Calculated properties

Calculations on trigonal HfVSe₂Te₂ (space group P3̄m1) with rMS-RPBEl (remark: doubtful) yield a density of states within about 0.2 eV of the Fermi level of 0.568 states/eV per atom.
Calculations on orthorhombic SrCaPd₂O₆ (space group Amm2) (under uniaxial strain of -0.8% in the [010] direction) with MACE-MPA-0 (machine-learned potential) yield an energy relative to the unstrained cell of 0.512 meV/atom and a uniaxial stress, positive in tension of -1.679 GPa.
Calculations on tetragonal V₃Cr₂ (space group I4/mmm) with SevenNet-l3i5 (machine-learned potential) yield a formation energy of -0.14 eV/atom.
Calculations on HgBrI (space group Cmc21) (at 4 GPa) with HSE06+D3 yield a volume of 29.2 Å³/atom.
Calculations on orthorhombic Ni₅Al₆ (space group Immm) with DFT-LDA yield a density of states within about 0.4 eV of the Fermi level of 0.399 states/eV per atom.
With DFT (PBEsol), we obtain for rhombohedral MgReF₆ (space group R3̄) (10 GPa) a volume of 10.8 Å³/atom.
Calculations on hexagonal BN ([11̄00] axis strained by +1.5%, remaining dimensions unchanged) with SCAN yield a calculated smallest direct gap of 3.975 eV. Experiment gives BN (hexagonal (layered), P63/mmc) a smallest direct gap of 6.42 eV (film, 300 K, photocurrent excitation spectroscopy).
With DFT (r2SCAN), we obtain for trigonal BaLaO₆I (space group P312) a volume of 17.8 Å³/atom.
Calculations on tetragonal LiBSe₂ (space group I4̄2d) ([001] axis strained by -1.5%, remaining dimensions unchanged) with hybrid DFT (HSE06) yield an electron effective mass of 0.38 m_e.
Calculations on Ca2Ir4InGe3 (space group P-4m2) with OFR2 yield a calculated band gap of 0.00 eV.
Calculations on NaSrHgBi (space group F-43m) with DFT-LDA yield an electron effective mass of 0.15 m_e.
With DFT (r2SCAN), we obtain for tetragonal In₄Ga₂N₃As₃ (space group P4̄m2) a bulk modulus of 92 GPa.